Simulation summary

formula; space group; system; theory; remark; E_vac − EF [eV]; expt.
RuTi; -; slab model of the (110) surface, ~9 Å thick; DFT-LDA; -; 4.85; -
HfNbCN; R3m; (11-20) surface, 7.9 Å film; GGA-PBE; -; 3.45; -
CoPdGe (100) surface; #129; slab thickness = 7.1 Å; r²SCAN; doubtful; 4.63; -
Hf3Co2Ge3 (001) surface; #63; slab thickness = 19.7 Å; GGA-PBE; -; 4.44; -
Nb3MoS8; #8; 2D sheet, 2-layer; rev-vdW-DF2; -; 6.25; -
lithium metal (110) surface; #229; slab thickness = 4.9 Å; r²SCAN; -; 3.37; Li (bcc, Im-3m): work function 2.9 eV (polycrystal, field emission)
dhcp lanthanum (0001) surface; -; slab thickness = 9.1 Å; revPBE; -; 2.96; La (P63/mmc): work function 3.3 eV (value at 0 K)
CuSn3O4; I4mm; sheet, 2 layers; DFT-LDA; doubtful; 4.77; -
TiWC (11-20) surface; #156; slab thickness = 6.0 Å; GGA-PBE; -; 3.63; -
CoCrSi2 (001) surface; #4; slab thickness = 13.6 Å; GGA-PBEsol; -; 4.02; -
TiP-type zirconium monoarsenide (11-20) surface; -; slab thickness = 3.8 Å; GGA-PBEsol; -; 4.62; -
PdNiGe2 (010) surface; #11; slab thickness = 5.3 Å; GGA-PBE; -; 4.40; -
TaNbP2; Pc; (010) surface, 14.1 Å film; WC; -; 3.95; -
InGaN2 (11-20) surface; #166; slab thickness = 4.7 Å; HSE; doubtful; 4.66; -
vanadium disilicide; -; slab model of the (001) surface, ~10 Å thick; DFT-LDA; -; 4.41; -
Te; Pm-3m; (001) surface, 12.8 Å film; GGA-PBE; -; 4.72; Te (P3121): work function 4.73 eV (thermal work function)
RbMoRuAs2; I-4m2; (100) surface, 3.9 Å film; GGA-PBE; -; 4.07; -
titanium mononitride (001) surface; -; slab thickness = 12.7 Å; GGA-PBEsol; -; 3.02; TiN (Fm-3m): work function 4.5 eV
FeB-type titanium monosilicide (100) surface; -; slab thickness = 13.1 Å; GGA-PBEsol; -; 3.01; -
PdPtTe2; P-3m1; (11-20) surface, 6.3 Å film; GGA-PBEsol; -; 4.71; -
indium (0001) surface; #166; slab thickness = 14.2 Å; GGA-PBE; -; 3.86; In (I4/mmm): work function 4.12 eV
Nb4CN2 (100) surface; #119; slab thickness = 6.6 Å; r²SCAN+SOC; -; 3.29; -
rock-salt HfN; Fm-3m; (001) surface, 11.2 Å film; GGA-PBEsol; doubtful; 2.33; HfN (Fm-3m): work function 3.7 eV
Cu3Au-type TaIr3 (111) surface; -; slab thickness = 4.5 Å; optB88-vdW; -; 4.67; -